Calculated properties

fcc Cs
functional: DFT (r2SCAN)
a: 7.917 Å

CoBr2 in P-3m1
functional: r2SCAN+U+rVV10, with HSE06's ε∞
low-frequency dielectric constant: 6.2

Na3Li(SO4)2·6H2O in R3c
functional: revPBE
a: 8.739 Å
length of lattice vector c: 31.452 Å
measured: a = 8.44, c = 30.19 Å

D022 VAl3 in I4/mmm
functional: revPBE
magnetic moment: 0.00 μ_B/atom

Ba2GdInSe5 in Cmc2_1
functional: revPBE+D3
a: 4.264 Å
lattice parameter b: 18.590 Å
length of lattice vector c: 13.195 Å
measured: a = 4.269, b = 18.79, c = 13.269 Å (153 K, diffraction, on the paper's own axes)

defect chalcopyrite CdIn2Te4
functional: MS2
calculated electronic band gap: 1.11 eV
measured: band gap 1.26 eV

Ho-211 (BaHo2CuO5)
functional: PBE0
remark: in its own antiferromagnetic order; 4f moments left out
magnetic moment: 0.00 μ_B/atom

Ba2V2Te2O11 in P2_1/m
functional: revPBE
formation energy per atom: -2.06 eV per atom

chalcopyrite CdGeAs2 in I-42d, on the r2SCAN+rVV10 structure
functional: CAM-B3LYP
calculated electronic band gap: 2.58 eV
measured: band gap 0.57 eV

cadmoindite (CdIn2S4)
functional: r2SCAN+D4
a: 10.878 Å
measured: a = 10.797 Å

marcasite-type CrSb2
functional: rev-vdW-DF2
longitudinal acoustic velocity (vL): 4.37 km s⁻¹
transverse acoustic velocity: 2.58 km s⁻¹
Debye temperature θD: 298 K
measured: Debye temperature 291.1 K (single crystal, calorimetric, T^3 fit of low-temperature heat capacity)

cubic SrTiO3
functional: HSE06+D3
K0: 205 GPa
measured: bulk modulus 172.03 GPa (perovskite, cubic, 298 K, isothermal, from single-crystal elastic constants, ultrasonic pulse)

Bi4GeTe7 in P-3m1
functional: rev-vdW-DF2
a: 4.390 Å
length of lattice vector c: 24.063 Å
measured: a = 4.36 Å (GeSb4Te7 type, trigonal)

chalcopyrite-type ZnGeP2
functional: optB86b-vdW
formation energy per atom: -0.22 eV per atom
measured: formation enthalpy -96.7 kJ/mol, or -0.251 eV/atom

orthorhombic BaCO3 in Pnma
functional: optB88-vdW
a: 6.344 Å
lattice parameter b: 5.350 Å
length of lattice vector c: 8.932 Å
measured: a = 6.436, b = 5.31, c = 8.912 Å (298 K, diffraction, on the paper's own axes)

layered LiCoO2
functional: revPBE
calculated electronic band gap: 1.03 eV

cubic perovskite EuTiO3
functional: BEEF-vdW
formation energy per atom: -3.16 eV per atom

InCl3 in C2/m
functional: DFT (PBEsol)
cell volume per atom: 28.8 A^3/atom

CaC2-type LuC2 in I4/mmm
functional: revPBE
cell volume per atom: 13.1 A^3/atom

Mn2O3 in Pbca
functional: DFT (r2SCAN)
formation energy per atom: -2.08 eV per atom
measured: formation enthalpy -958 kJ/mol (orthorhombic)

celestine (SrSO4) in Pnma
functional: vdW-DF-cx
a: 8.349 Å
lattice parameter b: 5.336 Å
length of lattice vector c: 6.874 Å
measured: a = 8.371, b = 5.355, c = 6.87 Å (diffraction, on the paper's own axes)

scheelite-type BaMoO4 in I4_1/a
functional: BLYP
remark: of the electrons alone, at long wavelengths
refractive index: 1.83
double refraction: 0.0132

powellite (CaMoO4)
functional: BEEF-vdW
cell volume per atom: 13.7 A^3/atom
measured: volume 12.99 Å³/atom (298 K, diffraction)

Cr23C6 in Fm-3m
functional: r2SCANh
formation energy per atom: 0.16 eV per atom
measured: formation enthalpy -289.9 kJ/mol, or -0.1036 eV/atom (298 K, adiabatic oxygen combustion calorimetry)

InSb2Se4Br in C2/m
functional: hybrid DFT (HSE06)
calculated minimum vertical gap between the valence and conduction bands: 1.75 eV
measured: band gap 1.35 eV (UV-vis diffuse reflectance)

orthorhombic Ba2SiO4 in Pnma
functional: hybrid DFT (HSE06)
cell volume per atom: 16.0 A^3/atom
measured: volume 15.84 Å³/atom (diffraction)

Zr2InC MAX phase
functional: HSEsol
aggregate shear modulus: 97.4 GPa
Young's modulus (isotropic average): 236 GPa
isotropic Poisson's ratio: 0.212
elastic stiffness c11: 288 GPa
elastic stiffness c12: 70.1 GPa
elastic stiffness c13: 65.7 GPa

rhombohedral TiF3
functional: revPBE
magnetic moment: 0.25 μ_B/atom

1:2 ordered perovskite Ba3MgNb2O9
functional: r2SCAN0
electronic part of the relative permittivity (εel): 4.07

alpha-MoSi2 in I4/mmm
functional: LAK
formation energy per atom: -0.39 eV per atom
measured: formation enthalpy -130 kJ/mol

tolbachite (CuCl2)
functional: revTPSS
remark: it relaxed far from the starting structure; in its own antiferromagnetic order
magnetic moment: 0.00 μ_B/atom

ilmenite NiTiO3 in R-3
functional: r2SCANh
calculated electronic band gap: 3.83 eV